We ran r2SCAN+rVV10 on Sc(OH)2Br (space group P-1) and found that its mass density is 3.56 g/cc, its E_hull (compound itself excluded from the hull) is -5 meV/atom and its E_coh per atom is 4.78 eV atom⁻¹.
When BaSiB2O6 (space group #14) is calculated with DFT (r2SCAN), the theoretical smallest valence-to-conduction band separation at the same k-point is 5.84 eV.
When Mn2CoNiSb2 (space group #115) is calculated with DFT (PBE), the net magnetization is 1.2 Bohr magnetons per atom.
When MgZnGe2P4 (space group I-4) is calculated with HSEsol, the net magnetization is 0.0 Bohr magnetons per atom.
We ran DFT (r2SCAN) on ZrBeSi (space group #194) and found that its V/N is 15 A^3/atom.
We ran DFT (PBE) on La2O2(TeO3) (space group #4) and found that its mass density is 5.70 g/cc, its E_hull (compound itself excluded from the hull) is 15 meV/atom and its E_coh per atom is 5.91 eV atom⁻¹.
We ran hybrid DFT (HSE06) on NaBiF4 (space group Pmmn) and found that its V/N is 15 A^3/atom.
When Pt2OI2 (space group #141) is calculated with DFT (PBE), the E_f is 0.0 eV atom⁻¹.
We ran r2SCAN+rVV10 on PaOF3 (space group R3m) and found that its theoretical E_g is 3.8 eV.
When NaLuAg6O8 (space group #200) is calculated with DFT (r2SCAN) (remark: the crystal is unstable), the O2 release energy is -0.81 eV per molecule.
When TlGeBr3 (space group #62) is calculated with r2SCAN+rVV10, the E_f is -0.7 eV atom⁻¹.
We ran DFT (r2SCAN) on Sc2Ni2In (space group #127) and found that its shear modulus is 46.3 GPa and its E-modulus is 121 GPa.
We ran r2SCAN+rVV10 on Tl2CuBeCl6 (space group #11) and found that its V/N is 25 A^3/atom.
We ran DFT (r2SCAN) on LaYMgO4 (space group #129) and found that its E_f is -3.4 eV atom⁻¹.
We ran r2SCAN+rVV10 on BaFeGaO4 (space group #5) and found that its V/N is 16 A^3/atom.
As measured, MoCl2 (Cmce) has a formation enthalpy of -288.6 kJ/mol (298 K). When MoCl2 (space group C2/m) is calculated with r2SCAN+U+rVV10, the E_f is -1.0 eV atom⁻¹.
When NaTaCl6 (space group R-3) is calculated with DFT (PBE), the shear modulus is 4.4 GPa and the E-modulus is 11 GPa.
We ran r2SCAN+rVV10 on KGaRu2O6 (space group #12) (remark: the magnetic order is undecided) and found that its maximum local magnetic moment is 0.60 Bohr magnetons, its magnetisation μ_0M is 0.16 T, its absolute spin polarisation at the Fermi level is 100 % and its lowest energy among non-FM spin configurations, referenced to FM is 0.0 meV per magnetic atom.
When Dy2RhZn (space group #225) is calculated with the learned potential PET-OMat, at its own relaxed structure and not DFT's, the mean atomic volume of the MLFF-optimized structure is 21.20 A^3/atom, the E_f (MLIP energies, MLIP-relaxed geometries) is -0.600 eV atom⁻¹ and the MLIP energy above competing phases (MLIP-relaxed structures) is 25 meV/atom.
When NaBiHf2O6 (space group Pc) is calculated with DFT (r2SCAN), the net magnetization is 0.0 Bohr magnetons per atom.
When FeNiB2 (space group Pmc21) (no spin) is calculated with DFT (r2SCAN), the E_f is -0.2 eV atom⁻¹.
We ran r2SCAN+rVV10 on CrSCl (space group P3m1) and found that its mass density is 3.36 g/cc, its E_hull (compound itself excluded from the hull) is 12 meV/atom and its E_coh per atom is 4.00 eV atom⁻¹.
When B2 TiCo (space group #221) is calculated with DFT (r2SCAN), the maximum local magnetic moment is 1.41 Bohr magnetons, the magnetisation μ_0M is 0.39 T, the absolute spin polarisation at the Fermi level is 66 % and the lowest energy among non-FM spin configurations, referenced to FM is 84 meV per magnetic atom.
When HfNbRu2 (space group #225) is calculated with DFT (PBE), the K_0 is 214 GPa.
We ran DFT (r2SCAN) on Na2In3 (space group #83) and found that its mass density is 5.05 g/cc, its E_hull (compound itself excluded from the hull) is 80 meV/atom, its E_coh per atom is 2.03 eV atom⁻¹ and its D(E_F) is 0.43 per eV per atom.
We ran DFT (r2SCAN) on EuHfN2 (space group #227) and found that its theoretical E_g is 0.0 eV.
When KMn2CuAs2 (space group I41md) is calculated with DFT (r2SCAN), the maximum local magnetic moment is 4.04 Bohr magnetons, the magnetisation μ_0M is 0.00 T and the lowest energy among non-FM spin configurations, referenced to FM is -389 meV per magnetic atom.
We ran DFT (r2SCAN) on CrIrO4 (space group #113) and found that its V/N is 10 A^3/atom.
We ran DFT (r2SCAN) on Na2BeSiO4 (space group #82) and found that its theoretical E_g is 5.7 eV.
Experiment gives NaFeO2 (Pna21) a volume of 13.60 Å³/atom (diffraction). We ran r2SCAN+U on γ-sodium ferrite and found that its V/N is 14 A^3/atom.
When ThCuGa (space group I41md) is calculated with DFT (PBEsol), the E_f is -0.4 eV atom⁻¹.
As measured, ZrS2 (P-3m1) has a formation enthalpy of -1.956 eV/atom (298 K). When 1T-zirconium(IV) sulfide (space group #164) is calculated with r2SCAN+D4, the E_f is -1.8 eV atom⁻¹.